Q: What does DFT (PBEsol) give for ScAl$_{3}$B$_{8}$ in P6/mmm?
A: The DOS within ~0.4 eV of E$_{F}$ is 0.170 states/eV per atom, the frequency of the highest optical mode at Γ in the computed cell is 980.5 cm-1 and the E$_{mix}$ (ref. ScB$_{2}$ and AlB$_{2}$, both P6/mmm) is 7.225 meV/atom.

Task: estimate the DFT (PBEsol) result for Ag2HgCl2Br2 in C2.
Answer: bulk elastic modulus 10 GPa

Q: What does vdW-DF-C09 give for ScGaAlN$_{3}$ in I4mm (ε_[001] = -1.6%, uniaxial)?
A: The theoretical minimum direct band gap is 0.768 eV.

Q: What does rev-vdW-DF2 give for Ag$_{2}$AlGaS$_{2}$Te$_{2}$ in P1?
A: The formation energy per atom is -0.5 eV/atom.

Q: What does revTPSS give for Ta$_{2}$VN$_{3}$ in Ima2 (remark: doubtful: it includes the strain energy of another functional's geometry)?
A: The formation energy per atom is -1.1 eV/atom.

Task: estimate the PET-OMat-S (machine-learned potential) result for Ti$_{3}$NbPd$_{2}$ in P4/mmm.
Answer: formation energy per atom -0.4 eV/atom

Task: estimate the PET-OMat-S (machine-learned potential) result for BeHg$_{3}$S$_{4}$ in I$\bar{4}$2m.
Answer: second-order elastic constant C$_{44}$ 33.19 GPa, Poisson's ratio (Voigt–Reuss–Hill average) 0.318, polycrystalline longitudinal elastic wave velocity v$_{l}$ 3.683 km s⁻¹, transverse wave speed c$_{T}$ in a polycrystalline solid 1.902 km s⁻¹ and Debye temperature from elastic constants 222.8 K

Task: estimate the DFT (PBEsol) result for anti-CdI2-type Ti$_{2}$O in P$\bar{3}$m1 (shear strain of +3% between the [11$\bar{2}$0] and [1$\bar{1}$00] directions).
Answer: DOS within ~0.2 eV of E$_{F}$ 0.362 states/eV per atom, avg. Fermi velocity v$_{F}$ 3.644 10⁵ m/s, strain energy 4.346 meV/atom and shear stress τ 3.917 GPa

Task: estimate the HSE06+D3 result for ZrSnSSe3 in P3m1.
Answer: theoretical minimum direct band gap 1.746 eV

Q: What does r2SCAN meta-GGA give for Li$_{2}$GeSSe$_{2}$ in Cmc2$_{1}$?
A: The atomic volume is 23 Å³ per atom.

Task: estimate the HLE16 result for Be$_{4}$S$_{3}$O in Amm2.
Answer: mean high-frequency relative permittivity 4.162 and static refractive index n(0) averaged over directions 2.040

Task: estimate the r2SCAN meta-GGA result for Mg$_{2}$Si$_{2}$GeO$_{8}$ in C2.
Answer: volumetric mass density 4.150 g/cc, mean nearest-neighbour (NN) spacing 1.816 angstrom, cell parameter a 10.08 angstrom, lattice constant b 5.573 angstrom, unit-cell edge length c 4.624 angstrom and cell angle beta (conventional cell) 109.7 °

Q: What does HSE06 hybrid DFT give for BaLuO$_{6}$I in P312 ((0001) plane strained biaxially by +1%)?
A: The cell parameter a is 5.607 angstrom, the unit-cell edge length c is 5.525 angstrom, the volumetric mass density is 5.908 g/cc, the mean nearest-neighbour (NN) spacing is 2.015 angstrom, the d$_{min}$(O–first shell) is 1.881 angstrom and the first-shell O bond distance (max.) is 1.881 angstrom.

Task: estimate the rVV10 result for BeC2 in P42/mnm (remark: without LO-TO splitting).
Answer: highest phonon wavenumber at q = 0 (without LO–TO splitting) 1932 cm-1

Task: estimate the AM05 result for CsKC$_{8}$N$_{6}$ in Cm (remark: doubtful).
Answer: hole effective mass m$_{h}$* harmonically averaged over directions 7.594 m₀

Q: What does vdW-DF give for Al$_{2}$CO in R$\bar{3}$m (under biaxial strain of +3% in the (11$\bar{2}$0) plane, other dimensions fixed)?
A: The strain energy is 22.34 meV/atom and the mean in-plane stress (negative in compression) is 10.49 GPa.

Q: What does PBEsol+DMFT give for Ni$_{4}$In$_{5}$Sn$_{3}$ in P$\bar{4}$3m?
A: The maximum long-time d-shell magnetic moment in the paramagnetic phase is 0.033 μB, the instantaneous d-shell moment (maximum over sites) is 0.948 μB and the quasiparticle mass renormalisation is 1.117.

Task: estimate the r2SCAN meta-GGA result for Sc3NiAu2 in P4/mmm (on the lattice of Sc3NiZn2).
Answer: theoretical electronic band gap 0.0 eV

As measured, unstrained BaSnO3 (cubic perovskite, Pm-3m) has a smallest direct gap of 3.57 eV (single crystal, 300 K, STEM-EELS).
Q: What does HSE06 hybrid DFT give for BaSnO3 in R-3c (on the lattice of PbSnO3)?
A: The theoretical minimum direct band gap is 3.186 eV.

Task: estimate the HSE06 hybrid DFT result for scheelite-type BaWO$_{4}$.
Answer: theoretical electronic band gap 6.3 eV

Task: estimate the r2SCAN meta-GGA result for SrHOBr in P3m1.
Answer: atomic volume 19 Å³ per atom

Task: estimate the DFT-LDA result for monoclinic Cu2SiS3 in Cc.
Answer: formation energy per atom -0.6 eV/atom

Task: estimate the r2SCAN+rVV10 result for Cs$_{2}$Ba$_{2}$AsSb in P4mm.
Answer: atomic volume 48 Å³ per atom

Task: estimate the r2SCAN meta-GGA result for V6CN2 in P312.
Answer: theoretical electronic band gap 0.0 eV